Computed values

formula & symmetry & system & experiment & functional & remark & result \\
\hline
post-perovskite CaIrO$_{3}$ & - & - & - & r2SCAN & doubtful: it includes the strain energy of another functional's geometry & E$_{f}$ -1.9 eV atom⁻¹ \\
Mg$_{2}$InVO$_{6}$ & Cc, no. 9 & - & - & r2SCAN & - & calculated lowest direct bandgap 2.445 eV \\
TiTa$_{4}$VC$_{4}$ & C2/m, no. 12 & +1% biaxial strain in the (001) plane & - & PET-OMat-S (machine-learned potential) & - & E(ε) − E(0) 3.343 meV per atom; average in-plane normal stress (+ tensile, − compressive) 4.348 GPa \\
SnGeSi$_{4}$ & Imm2, no. 44 & +0.5% biaxial strain in the (001) plane & - & GFN1-xTB (tight binding) & - & E(ε) − E(0) 0.381 meV per atom; average in-plane normal stress (+ tensile, − compressive) 0.511 GPa \\
TiNb$_{3}$Rh$_{6}$Al$_{2}$ & P$\bar{3}$m1, no. 164 & - & - & PBEsol & - & volume per atom 15 Å^3/atom \\
rock-salt PbSe & Fm-3m & +3% uniaxial strain along [110] & unstrained PbSe (Fm-3m): volume 28.67 Å³/atom (298 K, diffraction) & GFN1-xTB (tight binding) & - & volume per atom 26 Å^3/atom \\
zinc-blende SiC & - & - & electronic permittivity 6.52 (3C, 300 K), refractive index 2.63 (β, at 589 nm); SiC (phase not stated): size of the birefringence 0.043 (visible) & PBEsol & - & orientationally averaged electronic relative permittivity ε$_{r}$,∞ 7.057; mean long-wavelength refractive index 2.656; linear birefringence (e-ray index minus o-ray index) 0.000 \\
α-Ti & - & -2.4% biaxial strain in the (0001) plane & - & EAM (force field) & - & E(ε) − E(0) 13.50 meV per atom; average in-plane normal stress (+ tensile, − compressive) -5.487 GPa \\
MnZn$_{3}$ & Pm$\bar{3}$m, no. 221 & - & - & LDA & not the ground state & bulk modulus B 120 GPa \\
TaTiRe2 & P2/m & - & - & r2SCAN & doubtful: it includes the strain energy of another functional's geometry & E$_{f}$ -0.3 eV atom⁻¹ \\
cubic Li$_{2}$S & - & +1% biaxial strain in the (001) plane & - & PBEsol & - & static dielectric constant κ 8 \\
MnTiO2Br2 & - & sheet & - & PBEsol & - & maximum local spin moment 3.910 μ_B \\